Computed values

compound  space group  case  theory  remark  result  experiment
Pb3SnS2Se2  #65  at 4 GPa  r2SCAN meta-GGA  -  a-axis length 8.358 Å; length of lattice vector b 11.84 Å; c lattice constant 4.175 Å; volumetric mass density 7.739 g/cc; average nearest-neighbor distance 2.936 Å; minimum first-shell distance around Pb 2.954 Å  -
CaAuAgSi2 (calcium gold silver silicide)  #22  -  r2SCAN meta-GGA  -  a-axis length 6.049 Å; length of lattice vector b 6.045 Å; c lattice constant 10.32 Å; volumetric mass density 7.059 g/cc; average nearest-neighbor distance 2.593 Å; mean Si–neighbor distance (5 nearest neighbors) 2.518 Å  -
Br3F  #36  at 4 GPa  HSE06+D3  -  a-axis length 6.438 Å; length of lattice vector b 8.084 Å; c lattice constant 7.184 Å; volumetric mass density 4.596 g/cc; average nearest-neighbor distance 2.114 Å; minimum first-shell distance around F 1.882 Å  -
MgCd3Zn3Se7  R3m  -  r2SCAN meta-GGA  -  a-axis length 4.164 Å; c lattice constant 72.11 Å; volumetric mass density 5.109 g/cc; average nearest-neighbor distance 2.515 Å  -
ordered Zr0.5Ti0.5F3  #225  -  r2SCAN meta-GGA  not the ground state  a-axis length 8.176 Å; volumetric mass density 3.076 g/cc; average nearest-neighbor distance 2.039 Å; mean F–neighbor distance (2 nearest neighbors) 2.044 Å  a = 8.21 Å (diffraction)
VP  I41md  -  GGA-PBEsol  -  a-axis length 3.136 Å; c lattice constant 10.46 Å; volumetric mass density 5.287 g/cc; average nearest-neighbor distance 2.360 Å  VP (hexagonal, P63/mmc): density = 4.7 g/cm³
Pt2Ge (platinum germanide)  #139  -  r2SCAN meta-GGA  -  a-axis length 3.976 Å; c lattice constant 6.310 Å; volumetric mass density 15.41 g/cc; average nearest-neighbor distance 2.538 Å  -
Ga2Sb (gallium antimonide)  #194  +1.2% uniaxial strain along [0001]  r2SCAN meta-GGA  -  a-axis length 5.017 Å; c lattice constant 6.085 Å; volumetric mass density 6.540 g/cc; average nearest-neighbor distance 2.945 Å; minimum first-shell distance around Ga 2.897 Å; distance from Ga to its farthest first-shell neighbor 3.272 Å  -